Ti4CN3 in #139, on the lattice of Zr4CN3 by HSE06 => average DOS within approximately ±0.2 eV of the Fermi level 0.289 states/eV per atom
Mn3Ga in Fm-3m by r2SCAN-L => cell volume per atom 12.3 Å³ per atom
AuAlS2 in #140, on the lattice of InAlS2 by r2SCAN => average nearest-neighbor distance ⟨dNN⟩ 2.445 Å, mean bond length between the Au site and its 6 nearest neighbours 2.961 Å
BeHg2TeSe2 in Cmc21 by HSE06 => maximum zone-centre vibrational frequency of the computational cell 495.7 cm⁻¹, ΔE_mix vs. Cmc21 BeHg2Te3 and Cmc21 BeHg2Se3 14.01 meV per atom
V5Pd in #65 by PBEsol => bulk resistivity at room temperature 25.0 micro-ohm cm
SrMoF6 in I4/m, +2% uniaxial strain along [110] by PBEsol => cell volume per atom 20.9 Å³ per atom
ordered InAs0.25P0.25Sb0.5 in #82 by MACE-MPA-0 (machine-learned potential) => E_form -0.17 eV atom⁻¹
ε-In2S3 by HSE06 => computed Eg^dir 1.687 eV; vs expt.: In2S3 (β, I41/amd): smallest direct gap 2.0 eV (300 K, optical)
BeZnS2 in #115, at 6 GPa by GW (G0W0 from PBE) => computed bandgap 4.11 eV
V5Al in #123 by PET-OMat-S (machine-learned potential) => E_form -0.09 eV atom⁻¹
wurtzite AlAs by r2SCAN => cell volume per atom 22.9 Å³ per atom; vs expt.: AlAs (F-43m): volume 22.67 Å³/atom (diffraction)
In2Ga3P3O3 in #25 by r2SCAN => theoretical density 4.253 g/cm³, average nearest-neighbor distance ⟨dNN⟩ 2.061 Å, lattice parameter a 3.746 Å, b 11.40 Å, cell length c 5.302 Å, average distance from the O site to its first coordination shell 2.036 Å
CaC2-II in #15 by HSE06 => theoretical density 2.198 g/cm³, average nearest-neighbor distance ⟨dNN⟩ 1.684 Å, lattice parameter a 6.620 Å, b 4.181 Å, cell length c 7.298 Å, β angle of the conventional unit cell 106.5 deg; vs expt.: density 2.17 g/cm³ (II, X-ray density), a = 6.6, b = 4.19, c = 7.31 Å (83 K, on the paper's own axes)
HAlSe2 in #8 by LDA => cell volume per atom 18.8 Å³ per atom
ordered NaIn2I1.5Cl1.5 in #5 by HSE06 (remark: doubtful: it includes the strain energy of another functional's geometry) => ΔE_mix vs. Immm NaIn2I3 and Immm NaIn2Cl3 -2.973 meV per atom
BaYAgSSe2 in Cmcm by PBEsol => direction-averaged optical dielectric constant 7.518, isotropically averaged refractive index n(λ → ∞) 2.742
Ag2MgHgF6 in R-3 by r2SCAN (remark: doubtful: two programs disagree under PBEsol) => cell length c 13.49 Å
Ti6N in #162, +0.5% biaxial strain in the (0001) plane by MS-PBEl => average DOS within approximately ±0.2 eV of the Fermi level 0.738 states/eV per atom, strain energy 0.614 meV per atom, average in-plane stress (tensile positive) 1.379 GPa
Pb6HgS6Se in #160 by PBEsol (remark: doubtful) => direction-averaged optical dielectric constant 7.928, isotropically averaged refractive index n(λ → ∞) 2.816
SrAuZn3 in Fmm2 by HSE06 => cell volume per atom 21.4 Å³ per atom
BiSbIn2O6 in #31, +2% uniaxial strain along [001], other dimensions held by r2SCAN => lowest optical phonon frequency at Γ (imaginary shown as negative) 72.69 cm⁻¹, direction-averaged optical dielectric constant 5.547, isotropically averaged refractive index n(λ → ∞) 2.355
AgTlSnCl3F3 in #1 by LDA (remark: doubtful: it includes the strain energy of another functional's geometry) => E_form -1.57 eV atom⁻¹
LaFeCo2 in #166 by vdW-DF-cx => cell volume per atom 16.8 Å³ per atom
LuInNb2O8 in Cm by r2SCAN (remark: without LO-TO splitting) => highest-frequency Γ mode without LO–TO splitting 879 cm⁻¹
NiP2 in #14 by PBEsol => polycrystalline transverse sound velocity 3.919 km s⁻¹, Debye temperature from elastic constants 542.5 K
Ca2TlIO6 in #146 by RS-DDH => computed bandgap 4.55 eV
MnHfF6 in #148 by PBEsol+DMFT => max. long-lived d moment (PM state) 4.914 Bohr magnetons, maximum equal-time d-shell moment 4.923 Bohr magnetons
AgSn2 in #225, +0.8% biaxial strain in the (111) plane by PET-OMAD-S (machine-learned potential) => lowest optical phonon frequency at Γ (imaginary shown as negative) 93.60 cm⁻¹
delafossite LaCuO2 in #166, +1% uniaxial strain along [11-20] by SCAN0 => computed bandgap 4.80 eV
Ta2W2Mo in #107 by MS-B86bl => computed bandgap 0.00 eV
Ta5WLi4 in #65 by r2SCAN => W–neighbour distance averaged over the 8 closest atoms 2.750 Å
Li6YLuAs4 in #12 by r2SCAN (remark: doubtful) => electron effective mass m* 0.34 m0